DFT results

| Crystal | Symmetry | Case | Method | Remark | Result | lab value |
|---|---|---|---|---|---|---|
| rhombohedral ordered MgIn1.5Ga0.5O4 | R-3m | constrained to the Cd2In3GaO8 lattice | optB88-vdW | - | calculated energy gap 1.61 eV | - |
| cubic CSiTi3 | Pm-3m | - | GGA-PBEsol | - | heat of formation -0.67 eV per atom | - |
| trigonal ordered Sn0.5Ge1.5C | P3m1 | at 2.5 GPa | r2SCAN-L | - | atomic volume 16.8 Å³/atom | - |
| tetragonal Ag2PtSc | P4/mmm | at 10 GPa | GGA-PBEsol | without LO-TO splitting | highest Γ-point phonon frequency 240 cm-1 | - |
| tetragonal CuPtTiZn | I-4m2 | - | RPA@r2SCAN | - | heat of formation -0.53 eV per atom | - |
| Mg6CdO7 | R-3m | - | PET-MAD-S 1.6 (machine-learned potential) | - | bulk elastic modulus 160 GPa | - |
| orthorhombic Bi3O4Se2Y | Amm2 | (001) biaxial strain, ε = -1% | r²SCAN | - | energy difference ΔE with respect to the unstrained lattice 2.426 meV per atom; average in-plane stress (σxx + σyy)/2 (tensile > 0) -2.202 GPa | - |
| A15 Nb3Rh | - | - | MS1 | - | atomic volume 16.9 Å³/atom | volume = 16.73 Å³/atom (diffraction) |
| monoclinic ordered Cd0.5Zn0.5Se0.75Te0.25 | Cm | - | r2SCAN+rVV10 | - | heat of formation -0.69 eV per atom | - |
| ZrCuAg2 | I4/mmm | - | GGA-PBEsol | - | elastic Debye temperature θD 246.2 K | - |
| monoclinic AlGa2N2P | Cm | - | GGA-PBEsol | without LO-TO splitting | highest Γ-point phonon frequency 652 cm-1 | - |
| orthorhombic Al2CuGa | Cmcm | - | SevenNet-l3i5 (machine-learned potential) | - | wavenumber of the lowest-lying optical phonon at the Brillouin zone centre (negative if imaginary) 41.72 cm-1 | - |
| orthorhombic O2Sr | Immm | - | MGGAC | - | calculated energy gap 3.07 eV | - |
| cubic Ru2Si | Fm-3m | at 4 GPa | HSE | - | calculated energy gap 0.00 eV | - |
| LaSeF | P4/nmm | on the lattice of LaSF | r²SCAN | - | mean nearest-neighbour distance 2.691 Å; avg. NN distance at the Se site (13 neighbors) 3.221 Å | - |
| tetragonal AuGaSe2 | I-42d | - | r²SCAN | - | atomic volume 24.5 Å³/atom | - |
| tetragonal AgCd2GaS4 | I-42m | - | GGA-PBEsol | - | C33 79.05 GPa; C44 26.99 GPa; Poisson's ratio (Voigt–Reuss–Hill average) 0.365; longitudinal wave velocity of the polycrystalline aggregate 4.370 km s⁻¹; isotropic aggregate VS 2.013 km s⁻¹; elastic Debye temperature θD 238.2 K | - |
| WC-type HfS | - | - | r²SCAN | - | DOS within ~0.2 eV of EF 0.065 states/eV per atom | - |
| tetragonal C2Mg | P42/mnm | (001) biaxial strain, ε = -0.5% | r²SCAN | without LO-TO splitting | highest Γ-point phonon frequency 1986 cm-1 | - |
| tetragonal AuCuPd | I4mm | constrained to the PdAuAg lattice | GGA-PBEsol | - | calculated energy gap 0.00 eV | - |
| rhombohedral ordered SrMg0.5Zn0.5 | R3m | - | PET-OMat-S (machine-learned potential) | - | atomic volume 38.6 Å³/atom | - |
| tetragonal IrPd2Zn | I4/mmm | - | GGA-PBEsol | - | calculated energy gap 0.00 eV | - |
| orthorhombic AlFe4Mn2Sn5 | Immm | - | GGA-PBEsol | - | mixing enthalpy with respect to Cmmm MnFe2Sn3 and Cmmm MnFe2Al3 -2.001 meV per atom; Poisson's ratio (Voigt–Reuss–Hill average) 0.264; longitudinal wave velocity of the polycrystalline aggregate 5.364 km s⁻¹; isotropic aggregate VS 3.038 km s⁻¹; elastic Debye temperature θD 391.5 K | - |
| trigonal Ag2Rh3Sb | P-3m1 | (0001) biaxial strain, ε = -2.4% | r²SCAN | without LO-TO splitting | highest Γ-point phonon frequency 234 cm-1 | - |